DFT results

PtAu (P6̄m2), +1% [0001] uniaxial strain, lateral dimensions fixed; WC; average DOS within approximately ±0.2 eV of the Fermi level 0.512 states/eV per atom; mean Fermi velocity ⟨v_F⟩ 7.294 10⁵ m/s
SrSnTi2Se6 (P4/mmm), at 1.5 GPa; PBE (remark: doubtful); average DOS within approximately ±0.2 eV of the Fermi level 0.361 states/eV per atom
face-centered cubic Ti; WC; average DOS within approximately ±0.2 eV of the Fermi level 1.651 states/eV per atom; mean Fermi velocity ⟨v_F⟩ 3.564 10⁵ m/s
W₂Ni₃Co₃ (Amm2), lattice fixed to that of W₂Rh₃Co₃; PBE; average DOS within approximately ±0.2 eV of the Fermi level 0.879 states/eV per atom; degree of spin polarisation around E_F 8.00 %; maximum spin magnetic moment on a single atom 0.362 Bohr magnetons
MoHfP2 (P-3m1); SCAN; average DOS within approximately ±0.2 eV of the Fermi level 0.373 states/eV per atom
CrNbS4 (Cmmm), +2% uniaxial strain along [001]; LDA; average DOS within approximately ±0.2 eV of the Fermi level 0.575 states/eV per atom; degree of spin polarisation around E_F 15.00 %; maximum spin magnetic moment on a single atom 2.095 Bohr magnetons
Hf₄ZrN₅ (R3̄m); LDA; average DOS within approximately ±0.2 eV of the Fermi level 0.328 states/eV per atom
Hf₂WSiC₄ (P3m1); WC; average DOS within approximately ±0.2 eV of the Fermi level 0.408 states/eV per atom
siderite (FeCO₃) (R3̄c), sheared by +2.25% between the [11̄00] and [0001] axes; PBEsol; average DOS within approximately ±0.2 eV of the Fermi level 0.897 states/eV per atom; degree of spin polarisation around E_F -100 %; maximum spin magnetic moment on a single atom 3.587 Bohr magnetons; ΔE vs. the undeformed cell 0.674 meV atom⁻¹; shear stress τ 1.035 GPa; vs experimental value: unstrained FeCO3 (calcite type, R-3c): ordered moment 5 μB (for Fe, neutron diffraction)
LaCoO₃ (Imma), spin-unpolarized; LDA (VWN) (remark: doubtful); average DOS within approximately ±0.2 eV of the Fermi level 0.657 states/eV per atom
Pd₄Co₂Si₃ (Amm2); r2SCAN+rVV10; average DOS within approximately ±0.2 eV of the Fermi level 0.370 states/eV per atom; degree of spin polarisation around E_F -43.40 %; maximum spin magnetic moment on a single atom 1.114 Bohr magnetons
BiRuO₃ (R3m); PBEsol; average DOS within approximately ±0.2 eV of the Fermi level 0.596 states/eV per atom
CsMn₂P₂ (I4/mmm), (001) plane strained biaxially by +1.6%; PBEsol; average DOS within approximately ±0.2 eV of the Fermi level 0.688 states/eV per atom; degree of spin polarisation around E_F -69.94 %; maximum spin magnetic moment on a single atom 1.742 Bohr magnetons; ΔE vs. the undeformed cell 3.802 meV atom⁻¹; average in-plane stress (tensile positive) 1.872 GPa; vs experimental value: CsMn2P2 (I4/mmm): ordered moment 2.94 μB (for Mn, at 3.5 K, by neutron diffraction, on a powder)
L10 NiFe; PBEsol; average DOS within approximately ±0.2 eV of the Fermi level 0.621 states/eV per atom; mean Fermi velocity ⟨v_F⟩ 4.495 10⁵ m/s; degree of spin polarisation around E_F -34.94 %; maximum spin magnetic moment on a single atom 2.562 Bohr magnetons; vs experimental value: Fe0.5Ni0.5 (alloy, Fm-3m): ordered moment 2.54 μB (single crystal, for Fe, 300 K, disordered, neutron scattering)
Mg₂SbTe₂ (P6₃/mmc); r2SCAN+D3(BJ) (remark: doubtful); average DOS within approximately ±0.2 eV of the Fermi level 0.818 states/eV per atom
Co3NiSi4 (R3); PBEsol; average DOS within approximately ±0.2 eV of the Fermi level 0.388 states/eV per atom
Nb₃Co₃SnGeSi₂ (Pm); LDA; average DOS within approximately ±0.2 eV of the Fermi level 0.831 states/eV per atom
ScBN₂ (P6̄m2), lattice fixed to that of AlBN₂; vdW-DF2; average DOS within approximately ±0.2 eV of the Fermi level 0.401 states/eV per atom; mean Fermi velocity ⟨v_F⟩ 2.365 10⁵ m/s
Cr₂SbTe (P6̄m2), (0001) plane strained biaxially by +2.4%; r2SCAN; average DOS within approximately ±0.2 eV of the Fermi level 0.301 states/eV per atom; mean Fermi velocity ⟨v_F⟩ 4.703 10⁵ m/s; degree of spin polarisation around E_F 91.66 %; maximum spin magnetic moment on a single atom 3.697 Bohr magnetons; ΔE vs. the undeformed cell 9.760 meV atom⁻¹; average in-plane stress (tensile positive) 2.865 GPa
Hf₂SSe₂Te, two-dimensional crystal; PBE (remark: doubtful); average DOS within approximately ±0.2 eV of the Fermi level 0.106 states/eV per atom
W₂Rh₃Co₃ (Amm2); PBE; average DOS within approximately ±0.2 eV of the Fermi level 0.624 states/eV per atom; degree of spin polarisation around E_F -10.06 %; maximum spin magnetic moment on a single atom 0.627 Bohr magnetons
Pt₃SSe₅ (P3m1), (0001) plane strained biaxially by -1.5%; PBE+D3(BJ); average DOS within approximately ±0.2 eV of the Fermi level 0.223 states/eV per atom; ΔE vs. the undeformed cell 5.307 meV atom⁻¹; average in-plane stress (tensile positive) -2.924 GPa
B₅N₂Sb₃ (Imm2); LDA; average DOS within approximately ±0.2 eV of the Fermi level 0.100 states/eV per atom
Pt₄GeV (P6̄m2), (0001) plane strained biaxially by -2.4%; LAK (remark: doubtful: the average over energy may be far from the value at the Fermi level itself, and can even change the other way); average DOS within approximately ±0.2 eV of the Fermi level 0.762 states/eV per atom
PtNi₃Ge₄ (P4/mmm); PBE; average DOS within approximately ±0.2 eV of the Fermi level 0.531 states/eV per atom
rock-salt TaC (Fm-3m); optB86b-vdW; average DOS within approximately ±0.2 eV of the Fermi level 0.320 states/eV per atom; mean Fermi velocity ⟨v_F⟩ 9.431 10⁵ m/s; Hill shear modulus 222.9 GPa; Hill-averaged Young's modulus 547.4 GPa; C11 748.5 GPa; C12 128.2 GPa; vs experimental value: shear modulus 220 GPa (B1, 300 K), Young's modulus 560 GPa, C11 550 GPa (B1, single crystal, neutron data), C12 150 GPa (B1, single crystal, neutron data)
LiMo₃Te₆ (P3̄m1); LDA; average DOS within approximately ±0.2 eV of the Fermi level 0.548 states/eV per atom
L12 Pd3Fe (Pm-3m); PW91 (remark: doubtful); average DOS within approximately ±0.2 eV of the Fermi level 0.729 states/eV per atom
Cu3Au-type TiPt₃, (110) plane strained biaxially by +0.5%; WC (remark: doubtful: the k-mesh, or the interpolation on it, may be too coarse); average DOS within approximately ±0.2 eV of the Fermi level 0.363 states/eV per atom
Ti₂SeS (Pmm2), (010) in-plane biaxial strain of +3.6%, no out-of-plane cell relaxation; LDA (remark: doubtful); average DOS within approximately ±0.2 eV of the Fermi level 0.222 states/eV per atom
WMoAgAl₅ (P4/mmm), (100) plane strained biaxially by +2.4%; r2SCAN; average DOS within approximately ±0.2 eV of the Fermi level 0.154 states/eV per atom; ΔE vs. the undeformed cell 12.43 meV atom⁻¹; average in-plane stress (tensile positive) 5.233 GPa
HfTaAlC (P3̄m1); PBE; average DOS within approximately ±0.2 eV of the Fermi level 0.303 states/eV per atom